orthorhombic In2SiO5 (Pnnm, orthorhombic) by r²SCANh → computed E_g 3.73 eV
monoclinic GeS (P2_1/m, monoclinic) by r²SCAN+D4 → average volume per atom 21.4 Å3/atom; vs measured: GeS (Pnma): volume 20.48 Å³/atom (diffraction)
ZnInGeN3 (P21) by r2SCAN → computed direct band gap 1.23 eV
RbHfON (Pbca) by r²SCAN+rVV10 → net magnetization 0.00 μ_B/atom
orthorhombic SiC (Cmc2_1, orthorhombic) by r2SCAN → ΔE_f -0.23 eV/atom; vs measured: SiC (phase not stated): formation enthalpy -65.3 kJ/mol (298 K)
rhombohedral InSbTe2 (R-3m, rhombohedral) by r²SCAN+rVV10 → net magnetization 0.00 μ_B/atom
(121) orthorhombic LiYGeSe4 surface (Pnma, orthorhombic) by r²SCAN+rVV10 → surface energy 0.51 J m-2
cubic Dy2Hf2O7 (Fd-3m, cubic) by r²SCAN+rVV10 → CB to CB+1 separation ΔE at the CBM k-point 2.03 eV, smallest energy separation to the next band among states near the valence band maximum 0.00 eV, m_h* along the lightest direction 1.35 m₀, largest principal effective mass of holes 1.35 m₀, energy separation between the VBM and the opposite-spin valence band edge 0.00 eV, energy separation to the next band at the valence band maximum 0.00 eV
triclinic GdSnI8O23Cl (P1, triclinic) by r²SCAN+rVV10 (remark: the magnetic order is undecided) → site magnetic moment (max.) 6.83 Bohr magnetons, magnetisation μ_0M 0.15 T, energy gain of the FM state over the most stable alternative spin configuration 0.0 meV per magnetic atom
tetragonal SrThNi4Ge2As2 (P4/mmm, tetragonal) by r2SCAN → mass per unit volume 8.11 g/cm³, energy relative to competing phases 77 meV per atom, cohesion energy 4.71 eV/atom, electronic density of states at the Fermi level N(E_F) 0.54 per eV per atom
Tb2Fe2NiSi5 (Ibam), (021) surface by r2SCAN → surface energy 1.57 J m-2
trigonal Ru3Rh3Pt4Ge2 (P3m1, trigonal) by r²SCAN+rVV10 → ΔE_f -0.06 eV/atom
CoMnO2 (R-3m) by r²SCAN+U → compression modulus 176 GPa
hexagonal Sc4C2SBr (P-6m2, hexagonal) by r2SCAN → ΔE_f -1.38 eV/atom
orthorhombic K2LuHfO3N (Pmn2_1, orthorhombic) by r²SCAN+rVV10 → average volume per atom 14.7 Å3/atom
(10-11) hexagonal HoGa2 surface (P6/mmm, hexagonal) by the study of adsorption in HSE06+D4 (starting from r²SCAN's structures) → hydrogen adsorption energy E_ads at the HSE06-D4 level -0.59 eV
rhombohedral Pb3TiO6 (R3, rhombohedral) by HSE06 → computed E_g 2.91 eV
(110) tetragonal HfGe surface (I4_1/amd, tetragonal) by r2SCAN → workfunction 4.15 eV
rhombohedral CoZr4(AsO4)6 (R-3, rhombohedral) by r²SCAN+U (remark: the magnetic order is undecided) → site magnetic moment (max.) 2.69 Bohr magnetons, magnetisation μ_0M 0.07 T, energy gain of the FM state over the most stable alternative spin configuration 0.0 meV per magnetic atom
hexagonal Ta2NbN3 (P-62m, hexagonal) by HSE06 → computed E_g 0.00 eV
PtTeO3 (Pnma) by HSE06+D3 → computed direct band gap 2.50 eV, mass per unit volume 8.95 g/cm³
hexagonal CrAs (P6_3/mmc, hexagonal) by r²SCAN+rVV10 → ΔE_f -0.41 eV/atom
orthorhombic Ta3Re (Immm, orthorhombic) by PBEsol → ΔE_f -0.25 eV/atom
rhombohedral La5Nd2O10 (R-3m, rhombohedral) by r2SCAN (remark: 4f moments left out) → net magnetization 0.00 μ_B/atom